Simulation summary

Measurements on LaCrO3 (Pnma) find an ordered moment of 2.45 μB (for Cr, 4.2 K). With r²SCAN+rVV10, we obtain for LaCrO3 (Pnma) (spins alternating (001) planes) a maximum site-projected spin moment of 2.356 μB.
Experimentally, KFeF3 (perovskite, Pm-3m) at ambient pressure has an ordered moment of 4.4 μB (for Fe, neutron diffraction). With HSE06 hybrid DFT, we obtain for KFeF3 (P4/mmm) (at 1.5 GPa) a maximum site-projected spin moment of 3.727 μB.
Calculations on Mn3FeNi3O8 (C2/m) with PBE+U yield a maximum site-projected spin moment of 4.550 μB.
In the lab, BaMnSb2 (I4/mmm) shows an ordered moment of 3.95 μB (for Mn, at 4 K, by neutron diffraction, on a single crystal). Calculations on BaMnSb2 (I4/mmm) with DFT-LDA yield a maximum site-projected spin moment of 3.409 μB.
Calculations on a 2D sheet of CrI2 with HSE06 hybrid DFT yield a maximum site-projected spin moment of 3.849 μB.
Calculations on AgCrP2Se6 (C2) with PBE0 yield a maximum site-projected spin moment of 3.163 μB.
Measurements on Fe3PO7 (R3m) find an ordered moment of 4.14 μB (rhombohedral, for Fe, neutron powder diffraction). With DFT (PBEsol), we obtain for grattarolaite (Fe3PO7) a maximum site-projected spin moment of 4.204 μB.
With PBE+U, we obtain for LuEu2Rh2Si3 (Cmcm) a maximum site-projected spin moment of 6.710 μB.
As measured, unstrained NiBr2 (R-3m) has an ordered moment of 2 μB (for Ni). With PBE+D3(BJ), we obtain for NiBr2 (R-3m) (+1.6% biaxial strain in the (0001) plane) a maximum site-projected spin moment of 1.372 μB, an energy relative to the unstrained structure of 3.524 meV atom⁻¹ and an average in-plane normal stress (+ tensile, − compressive) of 1.571 GPa.
Experimentally, La2CoO4 (phase not stated) has an ordered moment of 2.9 μB (single crystal, for Co, same in both magnetic phases, not corrected for zero-point reduction, neutron diffraction). With DFT (PBE), we obtain for tetragonal La2CoO4 (I4/mmm) (magnetic moments reversed on every other (001) plane) a maximum site-projected spin moment of 1.455 μB and an E − E(FM start) of -2.95 meV per Co atom.
Calculations on CoNi11O16 (P-4m2) with PBE+U yield a maximum site-projected spin moment of 3.010 μB.
Calculations on TiCrNi2C2 (P-62m) with DFT (PBE) yield a maximum site-projected spin moment of 0.930 μB.
In experiments on VMoO5 (P4/n), the ordered moment is 0.41 μB (for V, 2 K, neutron powder diffraction). With r2SCAN meta-GGA, we obtain for VMoO5 (P4/n) a maximum site-projected spin moment of 0.933 μB.
In the lab, unstrained CrN (orthorhombic, Pnma) shows an ordered moment of 2.4 μB (for Cr). Calculations on CrN (I4/mmm) (+2% uniaxial strain along [001], other dimensions held) with r²SCAN+rVV10 yield a maximum site-projected spin moment of 2.570 μB.
With DFT (PBEsol), we obtain for FeSnF4 (Cmmm) a maximum site-projected spin moment of 3.558 μB.
Calculations on La2FeScO6 (R-3) with WC yield a maximum site-projected spin moment of 3.900 μB.
Calculations on CoFeTiO5 (Cm) with HSE06 hybrid DFT (remark: doubtful: the run may have ended in a false, metastable or unconverged electronic or spin state) yield a maximum site-projected spin moment of 0.893 μB.
In experiments on unstrained MnO2 (rutile, P42/mnm), the ordered moment is 2.34 μB (for Mn, neutron scattering). Calculations on MnO2 (P42nm) (-0.5% uniaxial strain along [110]) with mBJ yield a maximum site-projected spin moment of 2.520 μB.
Calculations on K3Ca2VO6 (Fddd) with r2SCAN meta-GGA yield a maximum site-projected spin moment of 0.000 μB.
Calculations on Ba3TiV2O9 (P-3m1) with r2SCAN meta-GGA yield a maximum site-projected spin moment of 2.010 μB.
With HSE03, we obtain for MnSe (I-4m2) a maximum site-projected spin moment of 4.432 μB.
Calculations on WVS2Se2 (P-6m2) with r2SCAN meta-GGA yield a maximum site-projected spin moment of 1.001 μB.
Calculations on Ag2FeSiO4 (Pc) with PBE+U yield a maximum site-projected spin moment of 3.720 μB.
Calculations on YMn4Sn8 (I4/mmm) with DFT (PBE) yield a maximum site-projected spin moment of 3.370 μB.